We ran r2SCAN+D3(BJ) on Ti2HfS6 (P-31m) (biaxial ε∥ = -1%, (0001) plane) and found that its lattice constant a is 5.974 Å, its lattice constant c is 5.783 Å, its density is 4.334 g/cm³, its mean distance to the nearest neighbour is 2.433 Å, its shortest distance from S to its first shell of neighbours is 2.424 Å and its longest distance from S to its first shell of neighbours is 2.506 Å.
We ran r2SCAN on ordered In0.5Ga0.5P0.25Sb0.75 (P3m1) (ε_[0001] = +0.8%, uniaxial) and found that its lattice constant a is 4.354 Å, its lattice constant c is 14.58 Å, its density is 5.311 g/cm³, its mean distance to the nearest neighbour is 2.658 Å, its shortest distance from In to its first shell of neighbours is 2.573 Å and its longest distance from In to its first shell of neighbours is 2.817 Å.
When Al2PAs (R3m) is calculated with r2SCAN, the lattice constant a is 3.940 Å, the lattice constant c is 19.31 Å, the density is 3.067 g/cm³, the mean distance to the nearest neighbour is 2.392 Å, the shortest distance from P to its first shell of neighbours is 2.371 Å and the longest distance from P to its first shell of neighbours is 2.397 Å.
When ZnIr2V (P4/mmm) (2 GPa) is calculated with r2SCAN, the lattice constant a is 2.820 Å, the lattice constant c is 6.825 Å, the density is 15.32 g/cm³, the mean distance to the nearest neighbour is 2.607 Å, the shortest distance from Zn to its first shell of neighbours is 2.660 Å and the longest distance from Zn to its first shell of neighbours is 2.820 Å.
We ran r2SCAN on ordered Sn0.5Ge0.25Si0.25 (P-4m2) (biaxial ε∥ = -0.5%, (001) plane) and found that its lattice constant a is 4.272 Å, its lattice constant c is 6.085 Å, its density is 5.055 g/cm³, its mean distance to the nearest neighbour is 2.615 Å, its shortest distance from Sn to its first shell of neighbours is 2.607 Å and its longest distance from Sn to its first shell of neighbours is 2.638 Å.
We ran r2SCAN on HgZn4S5 (I-4m2) and found that its lattice constant a is 3.865 Å, its lattice constant c is 27.75 Å, its density is 4.987 g/cm³ and its mean distance to the nearest neighbour is 2.359 Å.
When ordered Ba0.5Ca0.5AuAs (C2/m) is calculated with r2SCAN, the lattice constant a is 7.778 Å, the lattice constant b is 4.493 Å, the lattice constant c is 8.503 Å, the density is 8.061 g/cm³, the mean distance to the nearest neighbour is 2.835 Å and the mean distance from As to its 3 nearest neighbours is 2.597 Å.
We ran r2SCAN on TaZr2N3 (C2/m) and found that its lattice constant a is 5.536 Å, its lattice constant c is 3.196 Å, its density is 9.742 g/cm³, its mean distance to the nearest neighbour is 2.239 Å and its mean distance from Zr to its 6 nearest neighbours is 2.269 Å.
When HfTi3CN3 (I4mm) is calculated with r2SCAN, the lattice constant a is 4.339 Å, the lattice constant c is 8.716 Å, the density is 7.611 g/cm³ and the mean distance to the nearest neighbour is 2.148 Å.
We ran PBEsol on NiRu3Mo2 (P-6m2) and found that its lattice constant a is 2.721 Å, its lattice constant c is 12.74 Å, its density is 11.26 g/cm³ and its mean distance to the nearest neighbour is 2.616 Å.
When GaIn2Cd3Sb3S3 (Cm) is calculated with r2SCAN, the lattice constant a is 7.592 Å, the lattice constant b is 13.16 Å, the lattice constant c is 7.478 Å, the density is 5.186 g/cm³, the mean distance to the nearest neighbour is 2.548 Å and the β of the conventional cell is 109.7 °.
In the lab, MgNi3C (Pm-3m) shows a = 3.811 Å (295 K, time-of-flight neutron powder diffraction). We ran PBEsol on MgNi3C (Pm-3m) and found that its lattice constant a is 3.772 Å, its density is 6.571 g/cm³, its mean distance to the nearest neighbour is 2.042 Å and its mean distance from Ni to its 2 nearest neighbours is 1.886 Å.
When Sc4As3Se (Pm-3m) is calculated with r2SCAN, the lattice constant a is 5.466 Å, the density is 4.918 g/cm³ and the mean distance to the nearest neighbour is 2.733 Å.
When AlGaNAs (R3m) is calculated with PBEsol, the lattice constant a is 3.499 Å, the lattice constant c is 18.09 Å, the density is 4.822 g/cm³, the mean distance to the nearest neighbour is 2.085 Å, the shortest distance from Ga to its first shell of neighbours is 1.973 Å and the longest distance from Ga to its first shell of neighbours is 1.973 Å.
We ran r2SCAN on Al4CuTi (Cmmm) and found that its lattice constant a is 5.849 Å, its lattice constant b is 8.879 Å, its lattice constant c is 4.164 Å, its density is 3.369 g/cm³ and its mean distance to the nearest neighbour is 2.562 Å.
When Rh2La (Fd-3m) is measured, a = 7.64 Å (C15 Cu2Mg type). We ran r2SCAN on cubic Laves phase Rh2La and found that its lattice constant a is 7.651 Å, its density is 10.22 g/cm³ and its mean distance to the nearest neighbour is 2.861 Å.